| Formula | Space group | System | experimental value | Method | Remark | Result |
|---|---|---|---|---|---|---|
| chalcopyrite lithium aluminum telluride | - | temperature: 300, mass of: Li, mass: 64.0 | - | Boltzmann equation in r2SCAN, with Li's mass set to 64 | - | average lattice thermal conductivity at 300 K (BTE, r2SCAN) with the atomic mass of one element changed 3.73 W/m·K; lattice thermal conductivity along the most conductive direction at 300 K (BTE, r2SCAN, atomic mass of one element changed) 4.14 W/m·K; r2SCAN BTE phonon thermal conductivity κ_ph in the direction of poorest heat conduction at 300 K, with one element assigned a different mass 3.52 W/m·K; lattice thermal conductivity anisotropy κ_max/κ_min at 300 K with one element's mass changed (BTE, r2SCAN) 1.18; orientationally averaged lattice thermal conductivity κ_l at 300 K with monoisotopic elements and mass substitution on one species (Peierls–Boltzmann equation, r2SCAN) 3.80 W/m·K; average phonon linewidth-to-frequency ratio at 300 K from the r2SCAN Boltzmann transport equation with the mass of one element modified 1.23 % |
| Ga₅Ti₄ | I4/mmm, tetragonal | - | - | isotropic Eliashberg theory in r2SCAN | - | isotropic Migdal–Eliashberg critical temperature 1.6 K |
| Nb₂Mg₄O₉ | P3̄c1, trigonal | - | static permittivity 12.4 (powder, microwave dielectric measurement) | HSE06 | - | static ε_r 13 |
| V₃TiB₈ | P6/mmm, hexagonal | - | - | r2SCAN | - | calculated energy gap 0.0 eV |
| (0001) Bi₂SbTe₃ surface | P3̄m1, trigonal | - | - | r2SCAN+D4 | - | work function Φ 4.5 eV |
| SnZn₃Cs₂P₄ | Cm, monoclinic | - | - | HSE06 | - | calculated energy gap 0.8 eV |
| Cu₂CaO₂ | I4₁/amd, tetragonal | - | - | r2SCAN+rVV10 | - | shear modulus μ 33 GPa; E-modulus 89 GPa |
| CuNa₂As | Cmcm, orthorhombic | bands: hse06, direction: fastest, kelvin: 300, field: 100, length: 50, deformation: 2.2 | - | ensemble Monte Carlo (on r2SCAN's valleys corrected by HSE06, with an input set by hand) | with an input chosen by hand, with imaginary phonons left out | average electron velocity over the first 50 nm at 100 kV/cm 1.15 10⁷ cm/s; electron drift mobility in the field direction from Monte Carlo simulation 230 cm2/V·s |
| Zn₅Fe₄ | I4/mmm, tetragonal | - | - | r2SCAN | - | average volume per atom 13 A^3/atom |
| (1 5 0) Ga₃Cu₅Sc₂ surface | Cmc2₁, orthorhombic | - | - | r2SCAN | - | surface formation energy 1.6 J/m^2 |
| TlMgAsO₄·6H₂O | Pmn2₁, orthorhombic | - | - | an optimally tuned hybrid (PBE-based, with a spin-orbit correction) | - | calculated smallest vertical gap minus fundamental gap at the optimally tuned hybrid level 0.08 eV |
| wurtzite BeO | P63mc | - | - | HSE06 | - | phonon thermal conductivity in the direction of highest conductivity at 300 K from HSE06 Boltzmann transport calculations 390.34 W/m·K; increase in lattice thermal conductivity on isotopic purification at 300 K (HSE06) 1.86 % |
| Y2CuGe | Amm2 | - | - | r2SCAN | - | mass density 5.77 g/cm3; energy above the convex hull of competing phases 37 meV atom⁻¹; atomization energy per atom 4.66 eV per atom; N(E_F) 0.50 per eV per atom |
| Bi₄As₃Se | Pm, monoclinic | - | - | PBEsol | - | magnetic moment per atom 0.0 Bohr magnetons per atom |
| V₆SnO₁₂ | P1̄, triclinic | temperature: 300 | - | r2SCAN+U | - | relative weight of four-phonon processes in the scattering of heat-conducting phonons at 300 K (r2SCAN+U Boltzmann transport) 8.0 %; Λ_50 (r2SCAN+U phonon BTE, 300 K) 27.9 nm; gain in phonon thermal conductivity at 300 K with a single isotope per element (r2SCAN with a Hubbard U) 0.17 % |
| (1 0 0) Sn₂Mg₄Na surface | P4₂/mnm, tetragonal | - | - | r2SCAN | perhaps lowered by a distortion | surface formation energy 0.5 J/m^2 |
| Cu2ZnSiSe4 | Pmn21 | temperature: 300, mass of: Si, mass: 72.6 | - | Boltzmann equation in r2SCAN, with Si's mass set to 72.6 | - | relative coherence contribution to the lattice thermal conductivity at 300 K (BTE, r2SCAN, one element's mass changed) 3.00 %; four-phonon scattering fraction for heat-carrying modes at 300 K from the Boltzmann transport equation with r2SCAN and an altered atomic mass for one element 13.0 %; mean free path above which phonons carry half of the heat at 300 K (Boltzmann transport equation, r²SCAN, altered mass for one element) 179.7 nm; κ_L along a at 300 K (BTE, r2SCAN, one element's mass modified) 5.57 W/m·K; b-direction κ_ph at 300 K from the Peierls–Boltzmann equation at the r²SCAN level, with one element assigned a different atomic mass 4.76 W/m·K; c-axis lattice thermal conductivity at 300 K from the Boltzmann transport equation in r2SCAN with the atomic mass of one element altered 6.04 W/m·K |
| Hf4SiN3 | P63/mmc | - | - | r2SCAN | - | shear modulus μ 121 GPa; E-modulus 308 GPa |
| (0 1 0) ferroelectric perovskite cadmium titanium oxide surface | Pna2₁, orthorhombic | - | - | r2SCAN | - | ionization energy 6.7 eV |
| Ba₂SiTe₄ | P2₁/m, monoclinic | - | - | r2SCAN | - | magnetic moment per atom 0.0 Bohr magnetons per atom |
| Ir₂Sc₇Te₂ | Imm2, orthorhombic | - | - | r2SCAN | - | mass density 6.53 g/cm3; energy above the convex hull of competing phases 6 meV atom⁻¹; atomization energy per atom 5.25 eV per atom; N(E_F) 0.57 per eV per atom |
| Bi₂Ca₃Te₆ | R3̄m, rhombohedral | - | - | Boltzmann equation in r2SCAN+rVV10 | - | ratio of coherence conductivity κ_c to total lattice thermal conductivity κ_L at 300 K (BTE with the r2SCAN functional) 8.63 %; r2SCAN BTE mode-averaged phonon linewidth normalized by frequency at 300 K 1.48 %; lattice thermal conductivity (κ_xx + κ_yy + κ_zz)/3 at 300 K (r2SCAN, BTE) 1.95 W/m·K |
| In₃Pd₃Mg₂ | R3̄m, rhombohedral | - | - | r2SCAN | - | hyperbolic bandwidth 0.00 eV; chroma in the L*a*b* color space 22; CIE 1976 lightness (L*) 90; a* -5; CIE 1976 colour parameter b* 22; minimum plasma frequency over polarization directions 5.38 eV |
| AgLi₂ | P6/mmm, hexagonal | - | - | r2SCAN+rVV10 | - | calculated energy gap 0.0 eV |
| Rh₇Y₃P₄ | C2/m, monoclinic | - | - | r2SCAN | - | shear modulus μ 80 GPa; E-modulus 207 GPa |
| TiScB₄ | P6/mmm, hexagonal | - | - | r2SCAN | - | bulk modulus B_0 225 GPa |
| Al₃Sr₃Ge₂SbO₁₄ | P321, trigonal | - | - | DD-r2SCANH with spin-orbit coupling | - | calculated energy gap 7.3 eV |
| Mg2ZnO3 | P-3m1 | - | - | the Bethe-Salpeter equation for an X-ray absorption spectrum (on r2SCAN's bands) | at one of O's 2 sites | σ_abs at the first O K-edge XAS peak (BSE) 1.69 Mb |
| Sr3Al2As4 | C2/c | - | - | Boltzmann equation in r2SCAN | - | ratio of coherence conductivity κ_c to total lattice thermal conductivity κ_L at 300 K (BTE with the r2SCAN functional) 10.00 %; r2SCAN Boltzmann-transport lattice thermal conductivity anisotropy (highest/lowest direction) at 300 K 1.31; minimum principal component of κ_ph(300 K) from the BTE at the r²SCAN level 1.48 W/m·K; r2SCAN average phonon linewidth-to-frequency ratio at 300 K 1.4 %; lattice thermal conductivity (κ_xx + κ_yy + κ_zz)/3 at 300 K (r2SCAN, BTE) 1.78 W/m·K |
| CdAg₂SiTe₄ | I4̄2m, tetragonal | - | - | r2SCAN, on the structure from r2SCANh, of the electrons alone, at long wavelengths | - | r2SCAN refractive index 3.039; r2SCAN birefringence 0.042 |
| Zn2TeSe | I-42d | - | - | PBEsol, with HSE06's band energies | - | n-type weighted mobility μ_n(m_d*/m_0)^(3/2) 44 cm2/V·s; product of the hole mobility and the 3/2 power of the relative DOS effective mass 40 cm2/V·s; basal-plane hole mobility (tetragonal, trigonal or hexagonal crystal) 84 cm2/V·s; c-axis electron mobility (tetragonal, trigonal or hexagonal) 970 cm2/V·s; ambipolar electron-hole mobility 174 cm2/V·s |
| (213̄0) Zn₅Ca surface | P6/mmm, hexagonal | - | - | r2SCAN | - | work function Φ 3.4 eV |